Task: estimate the DFT (LDA) result for Y2SbTe (space group Fd-3m, cubic).
Answer: density of states within about 0.4 eV of the Fermi level 0.397 states/eV per atom

Q: What does hybrid DFT (HSE06) give for LaIrCoO6 (space group P312, trigonal)?
A: The largest spin moment on one atom is 1.534 μB.

Q: What does hybrid DFT (HSE06) give for Cd2Pb3Sn3S8 (space group Pmm2, orthorhombic) (+1.5% [100] uniaxial strain)?
A: The calculated band gap is 0.20 eV.

Q: What does HISS+SOC give for HfPo (space group Fm-3m, cubic)?
A: The calculated band gap is 0.00 eV.

Q: What does HSE06+D3(BJ) give for C50H56F4N4O2 (space group P-1, triclinic) (remark: doubtful: the cell isn't fully relaxed)?
A: The mean electron effective mass is 1.95 electron masses.

Task: estimate the PET-MAD-S 1.6 (machine-learned potential) result for Sr2CoVO6 (space group Fm-3m) (remark: without LO-TO splitting).
Answer: highest zone-center phonon frequency 764 cm⁻¹

Q: What does r2SCAN+rVV10 give for Y5Ga3 (space group P63/mcm, hexagonal) (remark: doubtful: it includes the strain energy of another functional's geometry)?
A: The formation energy is -0.61 eV per atom.

Q: What does DFT (PBEsol) give for ScLaAl2O6 (space group P-3m1)?
A: The density is 4.707 g/cm³, the mean distance to the nearest neighbour is 1.932 Å, the lattice constant a is 3.446 Å, the lattice constant c is 11.45 Å and the mean distance from the La site to its 6 nearest neighbours is 2.336 Å.

Q: What does HSEsol give for caesium bismuth telluride (CsBi4Te6) (space group C2/m, monoclinic) (+2% equibiaxial strain in (100))?
A: The mean electron effective mass is 0.36 electron masses.

Q: What does hybrid DFT (HSE06) give for Ag3Hg2In3Se8 (space group P-4, tetragonal)?
A: The calculated band gap is 0.63 eV.

Task: estimate the DFT (r2SCAN) result for Ag4AlGa3S8 (space group C2, monoclinic).
Answer: volume 21.4 Å³ per atom

Experiment gives C10H6Se2 (P-1) a volume of 12.25 Å³/atom (298 K, diffraction).
Q: What does PET-OMat-S+D3(BJ) (machine-learned potential) give for C10H6Se2 (space group P-1, triclinic)?
A: The volume is 11.8 Å³ per atom.

Task: estimate the hybrid DFT (HSE06) result for BiInCl6 (space group R-3, rhombohedral).
Answer: density 4.026 g/cm³, mean distance to the nearest neighbour 2.559 Å, lattice constant a 6.539 Å, lattice constant c 17.92 Å and mean distance from the In site to its 6 nearest neighbours 2.535 Å

Task: estimate the SevenNet-0 (machine-learned potential) result for Ti3NbMn4 (space group Fmmm, orthorhombic).
Answer: lowest optical phonon at the zone centre (negative if imaginary) 94.98 cm⁻¹

Q: What does HISS give for Y2Mn3NiSi4 (space group P-4m2, tetragonal) (remark: doubtful)?
A: The spin polarisation near the Fermi level is -27.04 %.

Q: What does DFT (PBEsol) give for Mg3PtPd8 (space group R-3m)?
A: The formation energy is -0.29 eV per atom.

Q: What does hybrid DFT (HSE06) give for In3AuAl3Ge2 (space group P-62m, hexagonal) (remark: doubtful)?
A: The density of states within about 0.2 eV of the Fermi level is 0.314 states/eV per atom.

Q: What does rVV10 give for Pt4TiSSe9 (space group P3m1, trigonal) (using the Hf4TiSSe9 cell parameters)?
A: The mean distance to the nearest neighbour is 2.559 Å and the mean distance from the Pt site to its 6 nearest neighbours is 2.561 Å.

Q: What does DFT (r2SCAN) give for CuNi3S4 (space group P-43m, cubic)?
A: The lowest optical phonon at the zone centre (negative if imaginary) is 109.0 cm⁻¹.

Task: estimate the hybrid DFT (HSE06) result for Y5N (space group R-3m) (-2.25% uniaxial strain along [1-100]).
Answer: volume 26.6 Å³ per atom

Q: What does DFT (PBEsol) give for KTlZn2P2 (space group P-3m1, trigonal)?
A: The lowest optical phonon at the zone centre (negative if imaginary) is 42.52 cm⁻¹.

Q: What does DFT (r2SCAN) give for Hf2C (space group P-3m1, trigonal)?
A: The elastic Debye temperature is 297.0 K.

Task: estimate the PET-OMAD-S (machine-learned potential) result for Pb2MgSnTe4 (space group R3m, rhombohedral).
Answer: bulk modulus 42 GPa

Q: What does DFT (r2SCAN) give for Pd8Ag3 (space group C2/m, monoclinic) (using the Pd8Cu3 cell parameters)?
A: The mean distance to the nearest neighbour is 2.692 Å and the mean distance from the Ag site to its 12 nearest neighbours is 2.716 Å.

Q: What does vdW-DF-C09 give for Ba2GaSbO6 (space group Fm-3m, cubic)?
A: The volume is 13.3 Å³ per atom.

Experiment gives C7H5Br2NO2 (P-1) a = 4.259, b = 8.674, c = 12.083 Å (single crystal, 293 K, single-crystal X-ray diffraction, on the paper's own axes).
Task: estimate the r2SCAN+D3(BJ) result for C7H5Br2NO2 (space group P-1, triclinic) (at p = 1 GPa).
Answer: lattice constant a 4.149 Å, lattice constant b 8.573 Å, lattice constant c 11.46 Å, density 2.559 g/cm³, mean distance to the nearest neighbour 1.237 Å and shortest distance from O to its first shell of neighbours 0.978 Å

In the lab, CuGaTe2 (chalcopyrite, I-42d) shows a band gap of 1.18 eV.
Q: What does hybrid DFT (HSE06) give for CuGaTe2 (space group P-4m2)?
A: The calculated band gap is 0.68 eV.

Task: estimate the DFT (PBEsol) result for BaPO3 (space group Fm-3m, cubic).
Answer: mean electron effective mass 0.32 electron masses

Q: What does PBEsol+DMFT give for BaMo2O4 (space group I41/amd, tetragonal) (using the CaMo2O4 cell parameters)?
A: The calculated band gap is 0.00 eV.

When FeB (Pnma) is measured, the saturation moment per atom is 0.56 μB (FeB type, bulk magnetic measurements).
Task: estimate the PBEsol+SOC result for β-iron monoboride (space group Pnma, orthorhombic).
Answer: net magnetic moment 0.56 μB per atom

Q: What does DFT (r2SCAN) give for Ru5Co3 (space group Im-3m, cubic)?
A: The formation energy is 0.29 eV per atom.

Task: estimate the rVV10 result for Zr2S3Se (space group Fmm2) (at 16 GPa).
Answer: lattice constant a 5.988 Å, lattice constant b 8.807 Å, lattice constant c 7.815 Å, density 5.763 g/cm³, mean distance to the nearest neighbour 2.496 Å and shortest distance from Se to its first shell of neighbours 2.350 Å